Within HSE06, the (001) face of PtEuGe (P2$_{1}$3, #198) (film thickness 12.9 Å) is found to have a calculated band gap of 0.0 eV. Measurements on bulk PtEuGe (P213) find a band gap of 0 eV (metallic, no gap).